First-principles data

CsTlP2S6 in Imm2 (+2.4% biaxial strain in the (100) plane) was studied in PBEsol, where its volume equals 28.0 Å³/atom.
Within r2SCANh, VMnP₂S₆ in C2, monoclinic is found to have a max. atomic spin moment ms of 4.385 μ_B.
Within WC, CaPbSe₂ in R3̄m, rhombohedral is found to have an electron band mass of 0.19 mₑ.
In experiments on InN (P63mc), the bulk modulus is 140 GPa (wurtzite, 300 K, adiabatic, derived from measured elastic constants). w-indium nitride was studied in PBEsol, where its bulk modulus B0 equals 136 GPa.
Within optB88-vdW, layered lithium niobite (-1% biaxial strain parallel to (112̄0)) is found to have a hole effective mass (harmonic mean over directions) of 0.644 mₑ.
W₂Mo₂Se₇Te in Pm, monoclinic (+0.75% biaxial strain parallel to (100)) was studied in GFN1-xTB (tight binding) (remark: doubtful: it relaxed to a cell whose proportions differ from the given one's by over 8%), where its electron band mass equals 1.00 mₑ.
Within PBE, Ba₃Hf₂SnO₉ in P4/mmm, tetragonal (remark: doubtful) is found to have a hole effective mass (harmonic mean over directions) of 1.242 mₑ.
Within PBE, Ba₂ZrPbO₆ in P4/mmm, tetragonal (remark: doubtful) is found to have a lowest Γ-point phonon frequency excluding acoustic modes (imaginary reported as negative) of -67.02 1/cm.
Al₂SiO₅ in Cmcm, orthorhombic was studied in rSCAN (remark: doubtful: it includes the strain energy of another functional's geometry), where its E − E(Pnma) equals 104.5 meV atom⁻¹.
Within MACE-MPA-0 (machine-learned potential), Pb₂MgSSe₂ in Immm, orthorhombic (+1% biaxial strain parallel to (010)) is found to have a strain energy per atom of 1.918 meV atom⁻¹ and an average in-plane stress (tensile positive) of 1.134 GPa.
Within PET-OMat-S (machine-learned potential), InGa₂AlSb₄ in Pmm2, orthorhombic (pressure: 2 GPa) is found to have a volume of 30.3 Å³/atom.
Experimentally, MnPd (Pm-3m) has a = 3.15 Å (diffraction). Within PBEsol, B2 MnPd (remark: not the ground state) is found to have a mass per unit volume of 9.247 g/cm^3, a mean distance to the closest neighbouring atom of 2.660 angstrom, a lattice parameter a of 3.071 angstrom and an average distance from the Mn site to its 8 nearest neighbors of 2.660 angstrom.
Measurements on unstrained PbSe (Fm-3m) find a volume of 28.71 Å³/atom (diffraction). Within GFN1-xTB (tight binding), rocksalt lead selenide (-1% biaxial strain parallel to (001)) is found to have a volume of 25.5 Å³/atom.
Within vdW-DF-cx, MnHfO₂Br₂ in Cmm2, orthorhombic is found to have a theoretical electronic band gap of 1.72 eV.
Within PBEsol0, Cd₂SSe in P3m1, trigonal (at the lattice parameters of Hg₂SSe) is found to have a theoretical smallest valence-to-conduction band gap at the same k-point of 2.025 eV.
Within PBEsol, YGa2AlAs4 in Pm is found to have a ΔHf of -0.40 eV atom⁻¹.